{"compound": "Ti5C4N", "space_group": "Immm", "method": "DFT-LDA", "density of states within about 0.2 eV of the Fermi level [states/eV per atom]": 0.208}
{"compound": "Au1 Pt5", "space_group": "Cmmm", "system": "at the lattice parameters of Pt₅Ni", "method": "DFT-LDA", "density of states within about 0.2 eV of the Fermi level [states/eV per atom]": 1.342}
{"compound": "double perovskite Ba₂CdWO₆", "space_group": "Fm3̄m", "method": "DFT-LDA", "volume [Å³ per atom]": 14.0}
{"compound": "CdBi2O4", "space_group": "C2/m", "method": "r2SCAN meta-GGA", "remark": "doubtful", "mean electron effective mass [electron masses]": 0.76}
{"compound": "Cd6HgSe7", "space_group": "R3m", "method": "AM05", "remark": "doubtful: it includes the strain energy of another functional's geometry", "formation energy [eV per atom]": -0.55}
{"compound": "Ga2 La1 Zn4", "space_group": "Cmmm", "method": "r²SCAN+SOC", "remark": "doubtful: it includes the strain energy of another functional's geometry", "formation energy [eV per atom]": -0.38}
{"compound": "Al3B4N6As", "space_group": "R3m", "system": "+0.8% biaxial strain in the (0001) plane", "method": "PET-MAD-S 1.6 (machine-learned potential)", "volume [Å³ per atom]": 9.1}
{"compound": "As1 Cu3 Se3", "space_group": "R3c", "method": "r2SCAN meta-GGA", "volume [Å³ per atom]": 19.3}
{"compound": "Ru1 S2 Sc6", "space_group": "P6̄2m", "method": "SCAN", "density of states within about 0.2 eV of the Fermi level [states/eV per atom]": 0.871}
{"compound": "BaAs", "space_group": "P-6m2", "system": "on the lattice of BaSb", "method": "r²SCAN+D3(BJ)", "calculated smallest direct gap [eV]": 0.775}
{"compound": "C4H5BrN2O", "space_group": "P-1", "system": "at 1 GPa", "method": "rVV10", "hole mass (harmonic mean over directions) [m_e]": 2.777}
{"compound": "ordered Zr₀.₇₅Ti₀.₂₅O₂", "space_group": "Pmm2", "method": "DFT-LDA", "hole mass (harmonic mean over directions) [m_e]": 1.591}
{"compound": "Au3 Pb1 Sr1", "space_group": "P4/nmm", "system": "at the lattice parameters of SrAu₃Ge", "method": "r2SCAN meta-GGA", "mean distance to the nearest neighbour [Å]": 2.771, "mean distance from the Pb site to its 5 nearest neighbours [Å]": 2.662}
{"compound": "Al2 Cu2 Se1 Te3", "space_group": "C2", "method": "HSE06 hybrid DFT", "remark": "doubtful: it includes the strain energy of another functional's geometry", "formation energy [eV per atom]": -0.58}
{"compound": "As1 Bi1 Cu1 Rb5", "space_group": "R3m", "method": "SevenNet-l3i5 (machine-learned potential)", "formation energy [eV per atom]": -0.28}
{"compound": "Cs1 Na2 Sb1", "space_group": "Fm3̄m", "method": "evGW0@r²SCAN", "calculated band gap [eV]": 1.76}
{"compound": "Ag1 Ta2 Te4", "space_group": "P3m1", "method": "HSE06 hybrid DFT", "calculated band gap [eV]": 0.00}
{"compound": "Co1 Fe1 Ni1 Pt1", "space_group": "Pmmm", "system": "uniaxial [010] strain of +1.5%, laterally clamped", "experiment": "unstrained Fe0.25Co0.25Ni0.25Pt0.25 (alloy, Fm-3m): saturation moment per atom 1.456 μB (50 K, isothermal magnetization curve)", "method": "DFT (PBEsol)", "net magnetic moment [μB per atom]": 1.40}
{"compound": "A15 V₃Pd", "space_group": "Pm3̄n", "experiment": "volume 13.96 Å³/atom (diffraction)", "method": "DFT (PBEsol)", "volume [Å³ per atom]": 13.4}
{"compound": "SrCuSF", "space_group": "P4/nmm", "system": "-3.6% uniaxial strain along [001]", "method": "DFT (PBEsol)", "remark": "doubtful", "hole mass (harmonic mean over directions) [m_e]": 0.874}
{"compound": "Al5 As3 N1 Sb1", "space_group": "Cm", "method": "PET-OMat-S (machine-learned potential)", "remark": "without LO-TO splitting", "highest zone-center phonon frequency [cm⁻¹]": 693}
{"compound": "Mn7Co", "space_group": "I4/mmm", "method": "r2SCAN meta-GGA", "remark": "doubtful: it includes the strain energy of another functional's geometry", "formation energy [eV per atom]": 0.19}
{"compound": "FeCo3Cd4", "space_group": "P4/mmm", "method": "DFT (PBEsol)", "calculated band gap [eV]": 0.00}
{"compound": "Ba1 Co1 H6 Na1", "space_group": "F4̄3m", "method": "DFT (PBEsol)", "lowest optical phonon at the zone centre (negative if imaginary) [cm⁻¹]": 121.7}